We ran r2SCAN+rVV10 on KLiUSe3 [P21/m, #11] and found that its magnetisation is 0.14 T and its spin polarisation at Fermi level is 100 %.

We ran r2SCAN on Ca3In [P63/mmc, #194] and found that its magnetisation is 0.072 T and its spin polarisation at Fermi level is -23 %.

As measured, UPSe (I4/mmm) has a saturation moment per atom of 0.3433 μB (5 K, spontaneous moment from easy-axis magnetisation). We ran r2SCAN on UPSe [P4/nmm, #129] and found that its magnetisation is 0.44 T and its spin polarisation at Fermi level is 78 %.

When ScTe [P-6m2, #187] is calculated with r2SCAN+rVV10, the magnetisation is 0.20 T and the spin polarisation at Fermi level is -14 %.

When TiIr2Cu [P4/mmm] is calculated with r2SCAN, the magnetisation is 0.075 T and the spin polarisation at Fermi level is -35 %.

When HfMnAl2 [Cmcm, #63] is calculated with r2SCAN, the magnetisation is 0.50 T and the spin polarisation at Fermi level is -11 %.

When Pa4AmO10 [R-3m, #166] is calculated with r2SCAN, the magnetisation is 0.30 T and the spin polarisation at Fermi level is 34 %.

We ran r2SCAN on SrCa6Mg [Amm2, #38] and found that its magnetisation is 0.015 T and its spin polarisation at Fermi level is -24 %.

When Ni6PdAl [P4/mmm, #123] is calculated with r2SCAN, the magnetisation is 0.44 T and the spin polarisation at Fermi level is -62 %.

We ran r2SCAN on FeCu4ZnAl2 [P4/mmm, #123] and found that its magnetisation is 0.33 T and its spin polarisation at Fermi level is 4 %.

When Sc2VInC [P4/mmm, #123] is calculated with r2SCAN, the magnetisation is 0.25 T and the spin polarisation at Fermi level is 20 %.

When LiEuVF6 [C2/c, #15] is calculated with r2SCAN+U, the magnetisation is 0.88 T and the spin polarisation at Fermi level is 100 %.

When GdNb2N4 [Cmcm, #63] is calculated with r2SCAN, the magnetisation is 0.97 T and the spin polarisation at Fermi level is -20 %.

When MnNi6Zn [P-6m2, #187] is calculated with r2SCAN, the magnetisation is 0.93 T and the spin polarisation at Fermi level is -42 %.

When Sr6ZnAl2 [Immm] is calculated with r2SCAN, the magnetisation is 0.021 T and the spin polarisation at Fermi level is -27 %.

We ran r2SCAN+rVV10 on RbZn2NpCl8 [R-3, #148] and found that its magnetisation is 0.14 T.

We ran r2SCAN+U on CsMnGa2(PO4)3·2H2O [C2/c, #15] and found that its magnetisation is 0.20 T.

When K2UNp2Te6 [C2/m, #12] is calculated with r2SCAN+rVV10, the magnetisation is 0.27 T and the spin polarisation at Fermi level is 100 %.

When A-site-ordered perovskite CaCu3Ru4O12 is calculated with r2SCAN, the magnetisation is 0.29 T and the spin polarisation at Fermi level is -100 %.

We ran r2SCAN on Ag2Cu3F8 [C2/m] and found that its magnetisation is 0.20 T.

When Ti2Bi [I4/mmm, #139] is calculated with r2SCAN, the magnetisation is 0.18 T and the spin polarisation at Fermi level is 5 %.

We ran r2SCAN on Sr2PdInO6 [P21/c, #14] and found that its magnetisation is 0.089 T and its spin polarisation at Fermi level is -92 %.

When UHSe [P-6m2, #187] is calculated with r2SCAN, the magnetisation is 0.64 T and the spin polarisation at Fermi level is 92 %.

Experiment gives LaMn7O12 (C2/m) a net moment of 0.2 μB/atom (a remanent moment, at a low temperature, by magnetisation measurements, on a polycrystal). When monoclinic LaMn7O12 is calculated with r2SCAN+U, the magnetisation is 1.55 T and the spin polarisation at Fermi level is 100 %.